{"formula": "ThCl4", "sg": "I41/amd", "case": "neutral Th vacancy, 30-atom cell, Cl-rich", "xc": "r²SCAN", "remark": "doubtful: the cell, or its vacuum, may be too small for this result", "ΔEf [eV]": 1.1}
{"formula": "ordered Ga0.5Al0.5As (100) surface", "sg": "C2", "case": "20.3 Å film", "xc": "PBE", "CBM depth below vacuum [eV]": 4.1}
{"formula": "LaOH", "sg": "P4/nmm", "case": "As_O defect, 1 in 8", "xc": "r²SCAN", "maximum site-projected spin moment [Bohr magnetons]": 0.312}
{"formula": "Hf5NbC6 (010) surface", "sg": "C2/m", "case": "14.7 Å film", "xc": "PBE", "surface energy [J/m^2]": 3.5}
{"formula": "ThNi", "sg": "Pnma", "xc": "PBEsol", "electronic DOS in a window of about ±0.4 eV centered on the Fermi energy [states/eV per atom]": 0.955}
{"formula": "InGaAlAs3 (11-20) surface", "sg": "P3m1", "case": "4.2 Å film", "xc": "HSE06", "CBM depth below vacuum [eV]": 3.4}
{"formula": "SnBi", "case": "(100) thin film, about 9 Å thick", "xc": "PBE", "remark": "doubtful", "electronic DOS in a window of about ±0.2 eV centered on the Fermi energy [states/eV per atom]": 0.509}
{"formula": "Ti2NbAl3 (10-10) surface", "sg": "P-3m1", "case": "7.8 Å film", "xc": "PBEsol", "average nearest-neighbor distance [Å]": 2.654, "distance between the top and bottom atomic planes of the slab [Å]": 6.662, "minimum interatomic distance [Å]": 2.609}
{"formula": "ordered In0.5Ga0.5AlO3", "sg": "Cm", "case": "Pb_In defect, 1 in 4", "xc": "PBEsol", "total spin magnetic moment of the cell [Bohr magnetons]": 0.926, "maximum site-projected spin moment [Bohr magnetons]": 0.123}
{"formula": "Cd2HgSTe2", "sg": "Imm2", "xc": "HSE06@PBE", "theoretical band gap [eV]": 0.8}
{"formula": "α-Pb3V2O8", "sg": "C2", "case": "Bi substituting for Pb (8-fold site), 1 in 6", "xc": "HSE06", "theoretical max. energy gap near EF [eV]": 2.844, "theoretical gap between the highest occupied and lowest unoccupied levels [eV]": 0.538, "total spin magnetic moment of the cell [Bohr magnetons]": 1, "maximum site-projected spin moment [Bohr magnetons]": 0.475}
{"formula": "TiPBr", "case": "P_Ti (q = 0) defect in a sheet, 36-atom cell, from the pure elements", "xc": "PET-OMat-S (machine-learned potential)", "ΔEf [eV]": 2.0}
{"formula": "NiP2SnSe6", "sg": "C2", "case": "nanosheet, 2 layers", "xc": "PBEsol", "net spin moment [μB/atom]": 0.2}
{"formula": "Sb2Te3", "sg": "R-3m", "expt.": "volume 31.97 Å³/atom (302 K, diffraction)", "xc": "PET-OMat-S+D3(BJ) (machine-learned potential)", "volume [Å^3/atom]": 32}
{"formula": "wurtzite ZnSe", "sg": "P63mc", "case": "(11-20) surface, 6.0 Å film", "expt.": "ZnSe (F-43m): ionisation energy 6.82 eV (vacuum-cleaved surface)", "xc": "PBE", "VBM depth below vacuum [eV]": 5.9}
{"formula": "PtCoO2", "sg": "R-3m", "case": "(11-20) surface, 7.0 Å film", "xc": "PBEsol", "average nearest-neighbor distance [Å]": 1.886, "distance between the top and bottom atomic planes of the slab [Å]": 5.588, "minimum interatomic distance [Å]": 1.837}
{"formula": "ordered Hg0.5Zn0.5S0.5Se0.5", "sg": "P3m1", "xc": "PET-OMAD-S (machine-learned potential)", "ΔEf [eV per atom]": -0.4}
{"formula": "ordered Hg0.5Zn0.5Se0.5Te0.25S0.25 (11-20) surface", "sg": "R3m", "case": "6.4 Å film", "xc": "PBE", "average nearest-neighbor distance [Å]": 2.477, "distance between the top and bottom atomic planes of the slab [Å]": 4.780, "minimum interatomic distance [Å]": 2.322}
{"formula": "Zr4C3N", "sg": "Pm-3m", "xc": "MACE-MPA-0 (machine-learned potential)", "incompressibility [GPa]": 269}
{"formula": "filled skutterudite LaRu4P12", "case": "Co_Ru defect, 1 in 8", "xc": "PBEsol", "ΔE_sub [eV]": -0.2}
{"formula": "Nb2WCN2", "sg": "Amm2", "xc": "SevenNet-l3i5 (machine-learned potential)", "volume [Å^3/atom]": 11}
{"formula": "TiSn2Si3O12", "sg": "P2", "xc": "HSEsol", "theoretical band gap [eV]": 5.1}
{"formula": "ordered HgS0.6Se0.4", "sg": "R3m", "xc": "PET-OMat-S (machine-learned potential)", "ΔEf [eV per atom]": -0.1}
{"formula": "ordered Zr0.5Ti0.5C", "sg": "R-3m", "case": "V_Zr (q = 0) defect, 28-atom cell, from the pure elements", "xc": "SevenNet-0 (machine-learned potential)", "ΔEf [eV]": 7.0}
{"formula": "Ga3AlN4", "sg": "Cm", "case": "(010) surface, 4.7 Å film", "expt.": "Ga3AlN4 (alloy, P63mc): band gap 3.95 eV (film, 106 nm, 300 K, spectroscopic ellipsometry)", "xc": "HSE06@PBE", "theoretical smallest direct gap [eV]": 2.762}
{"formula": "ordered Mg0.5Zn0.5O", "sg": "Cm", "case": "In_Zn defect, under -1.5% of biaxial strain in the (10-10) plane ({211} on the underlying cubic axes), 1 in 9", "xc": "PBEsol", "ΔE_sub [eV]": 1.1}
{"formula": "ordered Hf0.5Ti0.5C (110) surface", "sg": "P4/mmm", "case": "8.9 Å film", "xc": "LDA (VWN)", "remark": "doubtful: it includes the strain energy of another functional's geometry", "surface energy [J/m^2]": 2.0}
{"formula": "ordered AlP0.25As0.75", "sg": "Pmm2", "case": "Pb_Al defect (next to 4 As), 1 in 16", "xc": "SevenNet-l3i5 (machine-learned potential)", "ΔE_sub [eV]": 1.6}
{"formula": "Ti3WSi8", "sg": "C2", "xc": "r2SCAN+SOC", "electronic DOS in a window of about ±0.4 eV centered on the Fermi energy [states/eV per atom]": 0.377}
{"formula": "In3P2As", "sg": "Pmm2", "case": "Sn substituting for P (site 3 of 3), 1 in 8", "xc": "LDA", "remark": "doubtful: the moment doesn't fit the electron count, so bands are partly filled on this k-mesh", "total spin magnetic moment of the cell [Bohr magnetons]": 0.664, "maximum site-projected spin moment [Bohr magnetons]": 0.084}
{"formula": "CoAg2Cu (010) surface", "sg": "C2/m", "case": "6.7 Å film", "xc": "PBEsol", "average nearest-neighbor distance [Å]": 2.489, "distance between the top and bottom atomic planes of the slab [Å]": 5.516, "minimum interatomic distance [Å]": 2.228}
{"formula": "Ti2VN3 (001) surface", "sg": "I4/mmm", "case": "12.5 Å film", "xc": "r²SCAN", "workfunction [eV]": 3.0}